Computed values

Q: What does DFT (PBEsol) give for indium fluoride [Pm-3m]?
A: The volume per atom is 18 Å^3/atom.
Experiment gives InF3 (R-3c) a volume of 15.19 Å³/atom (diffraction).